DFT results

According to VASP (RPBE), the +0.8% strained Pt3Pd/Rh(111) surface at 90 °C has a d-band center of -2.27 eV, a lowest swap energy with the first subsurface layer of 0.33 eV, a metal–CO stretching wavenumber at the top site of 479 cm^-1, a desorption temperature of 332 K and an adsorbed CO coverage of 0.25 ML.
At the r2SCAN+U, at the ground state's structure level, Ba2H3(BH4) (space group P3m1) shows an estimated depth of the Eu²⁺ 5d level below the conduction band minimum of 0.24 eV.
At the r2SCAN+rVV10 level, a (100) slab of Zn2TaN3 (space group Cmc2_1) shows an ionisation potential from a semi-local functional of 5.86 eV and an electron affinity (semilocal DFT) of 3.15 eV.
According to DFT-PBEsol, UCoSb2 (space group P4/nmm) has a ΔE(f → empty bands) in the Hubbard-I limit of 0.0 eV.
According to r2SCAN+rVV10, the (011) surface of Zn(OH)2 (space group P212121) has a surface formation energy of 0.73 J/m^2.
According to DFT (r2SCAN), alpha-lithium gallate has a heat of formation of -2.18 eV/atom.
According to DFT-PBEsol, Pb3ZnSnGe4O14 (space group C2) has a calculated Eg^dir of 2.51 eV.
At the r2SCAN+rVV10 level, RhTaO4 (space group I4_1md) shows a heat of formation of -2.23 eV/atom.
At the hybrid DFT (HSE06) level, Sr3CrN4 (space group Pbca) shows a calculated Eg^dir of 2.55 eV.
According to r2SCAN+rVV10, Y-cesium tin iodide has a volume per atom of 43.4 Å3/atom. As measured, it has a volume of 43.59 Å³/atom (300 K, diffraction).
At the hybrid DFT (HSE06) level, zircon-type ZrSiO4 shows a calculated Eg of 6.49 eV. As measured, it has a band gap of 7.1 eV (estimate from synchrotron-excited luminescence spectra).
According to DFT-PBE, FeCo3Ni2 (space group Pmm2) has a mass density of 8.79 g/cc, an E_compound − E_competing phases of 36 meV atom⁻¹, a cohesive energy Ec of 4.93 eV/atom and a N(EF) of 1.02 per eV per atom.